DFT results

When Cs2SrNi4Ge4 (space group I4/mmm) is calculated with r²SCAN+rVV10, the atomic volume is 26.6 Å^3/atom. We ran r²SCAN+rVV10 on Zn2AlSbN4 (space group Pc) and found that its atomic volume is 12.1 Å^3/atom. When In (space group Pm-3n) is calculated with r²SCAN+rVV10, the atomic volume is 26.4 Å^3/atom. Experiment gives In (I4/mmm) a volume of 26.02 Å³/atom (diffraction). When orthorhombic Mg2ZnBeTe4 (space group Pmn21) is calculated with r2SCAN meta-GGA, the atomic volume is 29.5 Å^3/atom. When orthorhombic Be11CrSe12 (space group Fdd2) is calculated with r²SCANh, the atomic volume is 19.5 Å^3/atom. We ran r2SCAN meta-GGA on NiB (space group I41/amd) and found that its atomic volume is 7.9 Å^3/atom. In the lab, NiB (Cmcm) shows a volume of 8.02 Å³/atom (diffraction). We ran r2SCAN meta-GGA on monoclinic Rh7In3 (space group C2/m) and found that its atomic volume is 15.4 Å^3/atom. When monoclinic CaLaAlHfO6 (space group Pc) is calculated with r2SCAN meta-GGA, the atomic volume is 11.9 Å^3/atom. When LiBi3O8 (space group P2) is calculated with r2SCAN meta-GGA, the atomic volume is 12.8 Å^3/atom. When orthorhombic LiInSeS (space group Pmc21) is calculated with r2SCAN meta-GGA, the atomic volume is 24.6 Å^3/atom. When HfTiFe2 (space group P4/mmm) is calculated with r2SCAN meta-GGA, the atomic volume is 14.0 Å^3/atom. We ran r²SCAN+U+rVV10 on triclinic CuSiO3 (copper metasilicate) (space group P-1) and found that its atomic volume is 11.0 Å^3/atom. Experimentally, CuSiO3 (R-3) has a volume of 15.50 Å³/atom (diffraction). When alpha-BaTi(PO4)2 is calculated with r²SCAN+rVV10, the atomic volume is 13.6 Å^3/atom. We ran HSE06+D3 on orthorhombic ZnAl2Te4 (zinc aluminum telluride) (space group Pnma) and found that its atomic volume is 29.1 Å^3/atom. When hexagonal AuGa (space group P63/mmc) (spin-unpolarized) is calculated with r2SCAN meta-GGA, the atomic volume is 18.9 Å^3/atom. In experiments on AuGa (Pnma), the volume is 17.14 Å³/atom (diffraction). When triclinic Bi12HfO20 (space group P1) is calculated with r2SCAN meta-GGA, the atomic volume is 16.7 Å^3/atom.